Calculated properties

PET-MAD-S 1.6 (machine-learned potential) run on CdCuZn2O4 in P2/m, at 8 GPa finished: volume = 10.1 Å³ per atom
GGA-PBEsol run on Ti5Se4 in I4/m, at 5 GPa finished: volume = 16.7 Å³ per atom
DFT-LDA run on WPt2Cd in P4/mmm finished: volume = 15.5 Å³ per atom
revTPSS run on BaPtSi3 in #107, -3% biaxial strain parallel to (001) finished: volume = 18.5 Å³ per atom
PET-OMAD-S (machine-learned potential) run on BaRh3Ge2 in P6/mmm finished: volume = 17.9 Å³ per atom
GGA-PBEsol run on K2Al2Se3S in Pm finished: volume = 31.4 Å³ per atom
PET-OMat-S (machine-learned potential) run on AgRu2Al3In in #38 finished: volume = 15.8 Å³ per atom
r2SCAN meta-GGA run on LaCe2Fe3Ge9 in Fmm2, +1% biaxial strain in the (001) plane finished: volume = 18.4 Å³ per atom
r2SCAN meta-GGA run on W3Ag2Ni in #123 finished: volume = 15.2 Å³ per atom
PET-OMat-S (machine-learned potential) run on Hf3PdO in #63 finished: volume = 16.6 Å³ per atom
r2SCAN+rVV10 run on In2O in #227 finished: volume = 58.7 Å³ per atom
HISS run on Li2Ge4O9 in #29 finished: volume = 11.4 Å³ per atom [measured: volume 11.36 Å³/atom (298 K, diffraction)]
r2SCAN+D3(BJ) run on NbWMoS6 in #156, uniaxially strained by +3% along [11-20] finished: volume = 18.5 Å³ per atom
r2SCAN meta-GGA run on KRuO3 in #148 finished: volume = 14.4 Å³ per atom
Stillinger-Weber (force field) run on Cd3Zn4SSe6 in #8, uniaxially strained by -0.75% along [010] finished: volume = 24.3 Å³ per atom
GGA-PBEsol run on AgAlTiTe4 in #82 finished: volume = 30.8 Å³ per atom
r2SCAN meta-GGA run on Ta2Se3 in P21/m, +3% biaxial strain in the (001) plane finished: volume = 21.2 Å³ per atom
PET-OMat-S (machine-learned potential) run on NaCN in #160 finished: volume = 16.9 Å³ per atom
r2SCAN meta-GGA run on ZnIn2SnAs4 in #121 finished: volume = 26.7 Å³ per atom
PET-OMat-S (machine-learned potential) run on Zn2VSe4 in #82 finished: volume = 24.9 Å³ per atom
SevenNet-l3i5 (machine-learned potential) run on CsGa6 in #221 finished: volume = 34.7 Å³ per atom
HSE06 hybrid DFT run on β-MgMoO4 finished: volume = 13.4 Å³ per atom [measured: volume 13.23 Å³/atom (293 K, diffraction)]
r2SCAN+rVV10 run on Ba4PtAu in C2/m finished: volume = 46.6 Å³ per atom
SevenNet-l3i5 (machine-learned potential) run on Ta2TiMoSi4 in #25 finished: volume = 15.6 Å³ per atom
PET-OMat-S (machine-learned potential) run on ZrTaGaC in #164, P-3m1 atomic arrangement with 17% mixed pairs finished: volume = 15.6 Å³ per atom
SevenNet-l3i5 (machine-learned potential) run on Eu2Pt in #225 finished: volume = 31.5 Å³ per atom
MACE-MPA-0 (machine-learned potential) run on CuPtCo2O4 in #13 finished: volume = 10.6 Å³ per atom
GGA-PBEsol run on LiIn5S4Se4 in P-42m finished: volume = 25.9 Å³ per atom
vdW-DF3-opt2 run on Cd4SSeTe2 in #121 finished: volume = 31.1 Å³ per atom
GGA-PBEsol run on YTaN2O in P4mm, at 5 GPa finished: volume = 12.8 Å³ per atom
MACE-MPA-0 (machine-learned potential) run on HfV2C in #63 finished: volume = 12.8 Å³ per atom
rVV10 run on C9H8BrNTe in #2 finished: volume = 12.1 Å³ per atom